Computed values

cubic Sr$_2$PtSe (space group Fm-3m, cubic) was studied in HSE06 hybrid DFT, where its calculated least direct gap equals 1.72 eV.
Experimentally, Cs3Bi2Br9 (P-3m1) has a band gap of 2.5 eV. monoclinic Cs$_3$Bi$_2$Br$_9$ (space group Cm, monoclinic) was studied in HSE06 hybrid DFT, where its calculated least direct gap equals 3.75 eV.
orthorhombic perovskite KCaCl$_3$ was studied in HSE06 hybrid DFT, where its calculated least direct gap equals 6.99 eV.
monoclinic NbSiBr$_8$ (space group C2/m, monoclinic) was studied in HSE06 hybrid DFT, where its calculated least direct gap equals 2.03 eV.
Within r2SCAN meta-GGA, monoclinic EuWO$_4$Cl (space group C2/m, monoclinic) is found to have a calculated least direct gap of 0.42 eV.
Within HSE06 hybrid DFT, La4O4Br3Cl (space group Amm2) is found to have a calculated least direct gap of 5.43 eV, a density of 5.77 g/cm³ and an energy above competing phases of 6 meV/atom.
As measured, Tl2InGaTe4 (alloy, I4/mcm) has a band gap of 0.88 eV (photocurrent spectrum). tetragonal Tl$_2$InGaTe$_4$ (space group I-42m, tetragonal) was studied in HSE06 hybrid DFT, where its calculated least direct gap equals 1.13 eV.
Within HSE06 hybrid DFT, trigonal Tl$_2$SnSb$_2$Se$_6$ (space group P-3, trigonal) is found to have a calculated least direct gap of 1.33 eV.
Y2Th2GeTe5 (space group P2/m) was studied in HSE06 hybrid DFT, where its calculated least direct gap equals 0.60 eV.
Within HSE06 hybrid DFT, NaBiHf2O6 (space group R3) is found to have a calculated least direct gap of 4.38 eV.
Within HSE06 hybrid DFT, Ho4Sc2O9 (space group C2/m) (remark: 4f levels left out) is found to have a calculated least direct gap of 5.56 eV.
Within r2SCAN meta-GGA, tetragonal Rb$_2$HgPdF$_6$ (space group P4/mbm, tetragonal) is found to have a calculated least direct gap of 1.87 eV.
triclinic MgBe$_2$H$_6$ (space group P1, triclinic) was studied in r2SCAN meta-GGA, where its calculated least direct gap equals 4.86 eV.
hexagonal AlVO$_4$ (space group P6$_4$22, hexagonal) was studied in GGA-PBE, where its calculated least direct gap equals 3.37 eV.
trigonal Ga$_2$SnTeSe$_2$ (space group P3m1, trigonal) was studied in HSE06 hybrid DFT, where its calculated least direct gap equals 0.70 eV.
ScAl(BO3)2 (space group R-3) was studied in HSE06 hybrid DFT, where its calculated least direct gap equals 6.75 eV.
tetragonal BaAl$_2$Te$_4$ (space group I422, tetragonal) was studied in HSE06 hybrid DFT, where its calculated least direct gap equals 2.46 eV.
monoclinic BaSeO$_3$ (space group P2$_1$/m, monoclinic) was studied in HSE06 hybrid DFT, where its calculated least direct gap equals 5.36 eV, its density equals 4.96 g/cm³ and its energy above competing phases equals -130 meV/atom.
tetragonal Ba$_2$Hg$_2$Te$_3$F$_2$ (space group I-4m2, tetragonal) was studied in HSE06 hybrid DFT, where its calculated least direct gap equals 1.33 eV.
Within HSE06 hybrid DFT, RbTlCl2 (space group Fm-3m) is found to have a calculated least direct gap of 5.27 eV.
orthorhombic MgBeH$_4$ (space group C222$_1$, orthorhombic) was studied in HSE06 hybrid DFT, where its calculated least direct gap equals 6.38 eV, its density equals 0.97 g/cm³ and its energy above competing phases equals 25 meV/atom.
trigonal Ca$_4$UTaO$_9$ (space group P3c1, trigonal) was studied in r2SCAN meta-GGA, where its calculated least direct gap equals 1.78 eV.
hexagonal LiIrP$_2$ (space group P6$_3$/mmc, hexagonal) was studied in HSE06 hybrid DFT, where its calculated least direct gap equals 0.60 eV.
rhombohedral PtGeI$_6$ (space group R-3, rhombohedral) was studied in HSE06 hybrid DFT, where its calculated least direct gap equals 1.00 eV.